crystal & functional & energy of formation [eV per atom] & experiment \\
\hline
titanite-type CaAlSiO$_4$F & r2SCAN meta-GGA & -3.4 & formation enthalpy -2728 kJ/mol (298.15 K, thermodynamic retrieval using the calorimetric entropy) \\